First-principles data

PBEsol+DMFT gives tetragonal Al3Ir3Ni2Ti2 (space group P4mm) a computed energy gap of 0.0 eV. MACE-MPA-0 (machine-learned potential) predicts that orthorhombic Co4TiZr3 (space group Pmmm) has a formation enthalpy of -0.3 eV per atom. optPBE-vdW gives trigonal Hf2NbSe2Te4 (space group P3m1) (fixed NbMo2Se2Te4 cell) a N(E) within ~0.2 eV of E_F of 0.885 states/eV per atom. r²SCAN50 predicts that chalcopyrite silver gallium selenide (+3.38% [001]/[110] shear strain) has a computed min. direct gap of 3.861 eV and a median energy of optical transitions of 8.454 eV. As measured, unstrained AgGaSe2 (chalcopyrite, I-42d) has a band gap of 1.8 eV (298 K). r2SCAN predicts that D88 Ge3Mn5 ((0001) biaxial strain, ε_∥ = +2.4%, ε_⊥ = 0) has a computed energy gap of 0.0 eV. In experiments on unstrained Ge3Mn5 (P63/mcm), the band gap is 0 eV (metallic, no gap). rVV10 gives chrysene (C18H12) (at a pressure of 0.5 GPa) an average volume per atom of 9 A^3/atom. Measurements on C18H12 (C2/c) at ambient pressure find a volume of 9.49 Å³/atom (125 K, diffraction). HSE06 gives orthorhombic AgCo6Cu (space group Pmm2) (at a pressure of 5 GPa) (remark: doubtful: the cells may be in different spin or electronic states, so their differences needn't come from the stated change) a net magnetic moment μ of 1.5 Bohr magnetons per atom. PBEsol predicts that rhombohedral Hg7S2Se2Te3 (space group R3m) has an average volume per atom of 30 A^3/atom.